formula; symmetry; system; observed; theory; remark; highest Γ-point phonon frequency [cm⁻¹]
Cu₂CaGeSi; I4mm, #107; -; -; PBEsol; without LO-TO splitting; 342
IrNaCs₂Cl₆; Fm3̄m, #225; ε_[110] = +0.8%, uniaxial; -; r2SCAN+D3(BJ); without LO-TO splitting; 333
CdB₂GeO₆; R3̄, #148; at the lattice parameters of MgB₂GeO₆; -; PBEsol; without LO-TO splitting; 1325
B₅N₂P₂As; Imm2, #44; -; -; MACE-MPA-0 (machine-learned potential); "doubtful: it relaxed to a cell whose proportions differ from the given one's by over 8%; without LO-TO splitting"; 865
TlSrRbCl₆; P312, #149; at the lattice parameters of CsSrTlCl₆; -; r2SCAN; without LO-TO splitting; 233
Ni₅Zr; Cmmm, #65; ε_[010] = +1.6%, uniaxial; -; PBEsol; without LO-TO splitting; 262
Al₉Nb₂Ti; Fmmm, #69; P = 10 GPa; -; HSE06; without LO-TO splitting; 426
β-HgS; F4̄3m, #216; -; HgS (F-43m): highest zone-centre phonon = 177 cm⁻¹ (film, optical spectra); PBEsol; without LO-TO splitting; 176